Simulation summary

CdCu4O5 [Cm] by GGA-PBEsol -> D(E) averaged from about 0.2 eV below to about 0.2 eV above E_F 0.929 states/eV per atom, spin polarisation of the electronic states near the Fermi level -2.14 %, largest single-site spin moment (m_max) 0.227 μ_B
trigonal Mg₂CdZn₃O₆ [P3m1], -1.2% biaxial strain parallel to (112̄0) by GGA-PBEsol -> atomic volume 10.0 Å3/atom
orthorhombic KCu₂NbSe₄ [Ama2], at p = 1 GPa by GGA-PBE -> lattice constant a 7.673 angstrom, unit-cell edge length b 18.82 angstrom, lattice constant c 5.677 angstrom, mass per unit volume 4.658 g/cm^3, average nearest-neighbor distance 2.551 angstrom, minimum first-shell coordination distance d_min of Cu 2.436 angstrom [observed: KCu2NbSe4 (Ama2): a = 7.645, b = 18.791, c = 5.663 Å (single crystal, 106 K, single-crystal X-ray diffraction, on the paper's own axes)]
orthorhombic RuRhCo₂Al₄ [Pmm2], uniaxially strained by +0.8% along [010] by PET-OMat-S (machine-learned potential) -> strain energy per atom 0.657 meV atom⁻¹, uniaxial stress (tension positive) 2.125 GPa
AuCuSn2 [P-6m2] by PET-OMat-S (machine-learned potential) -> lowest zone-centre optic mode frequency (negative when imaginary) 42.92 cm^-1
monoclinic ordered Sb₂S₀.₅Te₂.₅ [Pm] by PET-OMAD-S+D3(BJ) (machine-learned potential) (remark: without LO-TO splitting) -> highest optical phonon frequency at Γ 209 cm^-1
HfVO4 [P-421m] by GGA-PBEsol -> D(E) averaged from about 0.4 eV below to about 0.4 eV above E_F 0.357 states/eV per atom, spin polarisation of the electronic states near the Fermi level 95.73 %, largest single-site spin moment (m_max) 0.984 μ_B
orthorhombic BaLuO₂I [Cmcm] by SevenNet-0 (machine-learned potential) (remark: without LO-TO splitting) -> highest optical phonon frequency at Γ 574 cm^-1